CdAl4O7 (space group C2/c), +1.2% uniaxial strain along [100]
functional: WC
calculated lowest direct band-gap energy E_dir: 3.100 eV

SnPbGe2 (space group P-4m2), -3% uniaxial strain along [001], other dimensions held
functional: GGA-PBEsol
nearest-neighbor distance averaged over all atoms: 2.649 Å
distance from germanium to the closest atom in its first coordination shell: 2.637 Å
maximum distance from Ge to its first-shell neighbors: 2.687 Å

AlLuSe3 (space group C2/m, #12)
functional: MACE-MPA-0 (machine-learned potential)
lowest Γ-point phonon frequency excluding acoustic modes (imaginary reported as negative): 38.35 cm-1

tin dioxide (SnO2) (space group Fd-3m, #227)
functional: TPSS
calculated lowest direct band-gap energy E_dir: 1.517 eV
measured: SnO2 (P42/mnm): band gap = 3.6 eV (300 K, optical)

AlGaYN3 (space group P3m1, #156)
functional: GGA-PBE
average volume per atom: 13 Å3/atom

Cu3YTe3 (space group R-3, #148)
functional: LDA
remark: doubtful: it includes the strain energy of another functional's geometry
heat of formation: -0.5 eV per atom

TiNbGe2Si2 (space group C2)
functional: GGA-PBE
average volume per atom: 15 Å3/atom

Al3CoTaTi (space group Amm2, #38), +0.75% biaxial strain in the (010) plane
functional: vdW-DF-cx
near-Fermi-level density of states (DOS, window half-width ≈ 0.2 eV): 0.462 states/eV per atom
strain energy E_s: 1.027 meV atom⁻¹
mean in-plane stress (negative in compression): 1.424 GPa

W2VTa (space group Pmmm, #47)
functional: GGA-PBEsol
transverse elastic wave velocity in the polycrystal: 2.282 km s⁻¹
elastic-constant Debye temperature T_D: 306.7 K

InZn8Y2Na (space group Pmm2, #25), +0.8% uniaxial strain along [001]
functional: LDA
near-Fermi-level density of states (DOS, window half-width ≈ 0.4 eV): 0.477 states/eV per atom

Cu4PdLa (space group R3m, #160), at 9 GPa
functional: GGA-PBEsol
cell parameter a: 4.879 Å
c-axis lattice parameter: 12.69 Å
ρ_calc: 9.511 g/cm³
nearest-neighbor distance averaged over all atoms: 2.570 Å
distance from lanthanum to the closest atom in its first coordination shell: 2.862 Å
maximum distance from La to its first-shell neighbors: 3.086 Å

SnPb2Se4 (space group Ama2, #40)
functional: AM05
average volume per atom: 29 Å3/atom